AM05 gives NbB4 [C2/m, monoclinic] an average DOS within approximately ±0.4 eV of the Fermi level of 0.276 states/eV per atom.
DFT-r2SCAN gives a Ni-on-Si substitution in LaPdGa2Si [C2, monoclinic] (1-in-5 replacement) a ΔE_sub of 0.67 eV.
DFT-PBEsol predicts that Sb substituting for Si in Cu2SiTe3 [Fdd2] (1 in 4) has a calculated HOMO-LUMO gap of 0.000 eV.
DFT-r2SCAN predicts that Mg2SeS5 [C2/c, monoclinic] has a volume of 20.6 A^3/atom.
DFT-HSE06 gives SrSnS2 [Pmn21, orthorhombic] (remark: doubtful: it includes the strain energy of another functional's geometry) an E_form of -1.30 eV/atom.
DFT-r2SCAN predicts that a VWPd4(110) slab [P4/mmm, tetragonal] (7.7 Å thick) has a mean NN distance of 2.565 angstrom, a vertical distance between the film's topmost and bottommost nuclei of 5.983 angstrom and a shortest interatomic distance of 2.440 angstrom.
DFT-r2SCAN gives neutral antisite Al on the Pd sublattice in Ba2Pd6AlB [C2/m, monoclinic] (30-atom simulation cell) an average DOS within approximately ±0.4 eV of the Fermi level of 0.400 states/eV per atom.
r²SCAN+D3(BJ)-ATM+SOC gives a Ti6AuAs2(10-10) slab [P-62m, hexagonal] (18.2 Å thick) a calculated energy gap of 0.00 eV.
DFT-PBEsol gives a Gd-on-Y substitution (6-fold site) in Y3InN2 [P63/mmc, hexagonal] (1-in-18 replacement) an average DOS within approximately ±0.4 eV of the Fermi level of 0.429 states/eV per atom, a near-EF spin polarization of -1.15 %, a net spin magnetization integrated over the cell of 7.019 μ_B and a maximum site-projected spin moment of 6.908 μ_B.
DFT-r2SCAN predicts that Fr2NaLi3P2 [Pm] has an electron effective mass m* of 0.20 m_e.
DFT-r2SCAN predicts that a TiAgAl2(100) slab [I-4m2, tetragonal] (5.8 Å thick) has a mean NN distance of 2.720 angstrom, a vertical distance between the film's topmost and bottommost nuclei of 3.860 angstrom and a shortest interatomic distance of 2.684 angstrom.
TM gives a P-on-In substitution in cubic indium arsenide [F-43m, cubic] (1-in-16 replacement) a ΔE_sub of 2.26 eV.
SevenNet-l3i5 (machine-learned potential) predicts that SrCaSe3S [Aem2, orthorhombic] has a vt (polycrystal) of 2.224 km/s and a θD from elastic constants of 250.9 K.
DFT-PBEsol gives a Sb-on-Ge substitution in Zr4Co7Ge6 [Im-3m, cubic] (1-in-12 replacement) a ΔE_sub of 0.94 eV.
DFT (LDA) gives a film, in (110) orientation, of CrAl (roughly 11 angstroms thick) (remark: doubtful) a net magnetization of 0.21 Bohr magnetons per atom.
DFT-r2SCAN gives ZrFe6Ge6 [P6/mmm, hexagonal] (remark: not the ground state) an average DOS within approximately ±0.4 eV of the Fermi level of 0.476 states/eV per atom, a near-EF spin polarization of -16.64 % and a maximum site-projected spin moment of 2.570 μ_B. As measured, it has an ordered moment of 1.96 μB (for Fe, 2 K, powder neutron diffraction).
DFT-HSE06 predicts that a Mo-on-Mg substitution in magnesium germanium arsenide (MgGeAs2) [I-42d, tetragonal] (1-in-8 replacement) has a calculated HOMO-LUMO gap of 0.853 eV.
GAM gives a neutral vacant La site in LaPdIn [P31m, trigonal] (27-atom simulation cell) an average DOS within approximately ±0.4 eV of the Fermi level of 0.804 states/eV per atom.
DFT-HSE06 gives a neutral Ba interstitial in Ba3Sc2O7 [I4/mmm] (24-atom cell, from the pure elements) (remark: doubtful: it includes the strain energy of another functional's geometry) an E_f of -3.84 eV.
DFT-PBEsol gives a Co2AgAl4(11-20) slab [R-3m, rhombohedral] (7.0 Å thick) an E_vac − EF of 4.25 eV.
SevenNet-0 (machine-learned potential) predicts that a Sn-on-Cr substitution in L12 CrPt3 (1-in-8 replacement) has a ΔE_sub of -0.31 eV.
DFT-PBEsol gives neutral antisite S on the P sublattice in cobalt phosphosulfide (CoPS) [Pmn21, orthorhombic] (24 atoms per supercell, pure elements as reference) (remark: doubtful) an E_f of 0.69 eV.
r²SCAN+SOC gives a Hg-on-Al substitution (next to 9 Al and 3 Pt) in PtCu3Al3 [R3m, rhombohedral] (1-in-12 replacement) (remark: doubtful: it includes the strain energy of another functional's geometry) a ΔE_sub of 1.45 eV.
DFT-HSE06 gives CdGaAsS [R3m, rhombohedral] a calculated energy gap of 1.35 eV.